First-principles data

calcium indium plutonium chloride CaInPuCl6 (P-31c)
functional: r²SCAN+U
local magnetic moment on Pu: 4.72 μB

ordered Hf0.5Ti0.5Ag2 (P4/mmm)
functional: r²SCAN
local magnetic moment on Hf: -0.29 μB
local magnetic moment on Ti: 0.82 μB

V2Ni4Pt3 intermetallic (P-1)
functional: r²SCAN
local magnetic moment on V: -0.09 μB

barium neptunium chloride BaNpCl6 (R-3)
functional: r²SCAN+U
local magnetic moment on Np: 2.88 μB

lithium manganese bromide Li3MnBr6 (P21/c)
functional: r²SCAN+U+rVV10
local magnetic moment on Mn: 4.02 μB

CrSCl (R3m)
functional: r²SCAN+rVV10
local magnetic moment on Cr: 2.78 μB
local magnetic moment on S: -0.13 μB

protactinium neptunium sulfide PaNp2S3 (C2/m)
functional: r²SCAN
local magnetic moment on Pa: -0.49 μB

cubic CuRh2O4
functional: r²SCAN+U
local magnetic moment on Cu: 0.24 μB
local magnetic moment on Rh: 0.18 μB
local magnetic moment on O: 0.08 μB
lab value: CuRh2O4 (I41/amd): ordered moment 0.56 μB (for Cu, reduced by quantum fluctuations, at 4 K, by neutron diffraction, on a powder)

RhPt2 intermetallic (Cmcm)
functional: r²SCAN
local magnetic moment on Rh: 0.95 μB

lanthanum iron oxide La3FeO6 (Cmc21)
functional: r²SCAN+U
local magnetic moment on Fe: 3.74 μB

KPuSn2F8 (P-1)
functional: r²SCAN
local magnetic moment on Pu: 4.32 μB

titanium manganese phosphide TiMnP (Pnma)
functional: r²SCAN
local magnetic moment on Ti: -0.27 μB
local magnetic moment on Mn: 2.33 μB